Simulation summary

compound	space group	case	method	calculated band gap [eV]	measured
NiCo4Fe(11-20) slab	P3m1	3.7 Å slab	PBEsol	0.0	-
Ta5W4Al	P4/mmm	-	HSE06	0.0	-
Ag7Pt3(110) slab	Pmm2	9.2 Å slab	HSE06	0.0	-
Ti3Hf2Ge4(100) slab	P2_1/c	12.9 Å slab	EV93	0.0	-
Hg2Yb	-	slab cut parallel to the (11-20) plane, approximately 10 Å thick, with Mg on the outermost Hg sites	PBEsol	0.0	-
K2Ag2GeSe4	Fddd	(010) surface, 10.2 Å film	HSE06	2.4	bulk K2Ag2GeSe4 (orthorhombic): band gap = 2.0 eV
Ga2MnMg6	-	slab cut parallel to the (10-10) plane, about 14 Å thick, orientation given in the ordered crystal's axes, with indium in place of the outermost gallium	PBEsol	0.0	-
SnK2RbSb3(010) slab	Cm	10.8 Å slab	HSE06	0.0	-
GaTi3O(110) slab	Cmcm	11.8 Å slab	SG4	0.0	bulk GaTi3O (Cmcm): band gap = 0 eV (metallic, no gap)
PtPd3P	C2/m	-	MVS	0.0	-
Al2Ir(10-10) slab	P-62m	18.4 Å slab	HISS	0.0	-
V5Ti	P2/m	-	HSE06	0.0	-
SnPbSTe(010) slab	P2_1/m	8.6 Å slab	HSE12	1.7	-
KICl2	C2/c	-	HSE06	3.4	-
Mn6Ga5Al	Cmmm	(010) surface, 17.1 Å film	r2SCAN	0.0	-
MnSc3C3(001) slab	Cmcm	9.3 Å slab	r2SCAN	0.0	-
GaIn3PSb3	Cm	-	HSE06	0.4	-
Ti3S5Te	P31m	-	BEEF-vdW	0.0	-
Sc2PSb	C2/m	-	HSEsol+SOC	0.0	-
MoIr2	-	(001) film, about 11 Å thick ({0001} on the underlying hexagonal axes), with Ni for the outermost Ir	r2SCAN	0.0	-
Ga2IrSc(001) slab	P2_1/m	14.4 Å slab	BEEF-vdW	0.0	-
Pb2Ti6O(10-10) slab	P-3m1	10.3 Å slab	HSE06	0.0	-
BiY4Mg3(11-20) slab	R-3m	10.6 Å slab	HSE12s	0.0	-
Al5AsP3Sb	Cm	-	HSE06	1.3	-
InGa3Al2N6	C2	(100) surface, 9.6 Å film	HISS+SOC	3.5	-
MoSnIn2O8(010) slab	Cmmm	10.4 Å slab	SCAN+rVV10	1.3	-
Cu4AgIn3Co2	Amm2	-	r2SCAN	0.0	-
AuRh4Ti3(10-10) slab	R-3m	3.8 Å slab	HSE06	0.0	-
SnPo	F-43m	(110) surface, 10.2 Å film	r2SCAN	0.8	-
AgInSeTe	Cc	(010) surface, 13.3 Å film	sX-LDA	1.4	-
TiRu2Ni3Al4	-	(110) film, about 8 Å thick, with Si for the outermost Al	HSE12s	0.0	-
CuKO2	-	slab cut parallel to the (100) plane, approximately 9 Å thick, with Na on the outermost K sites	HSE06	2.4	-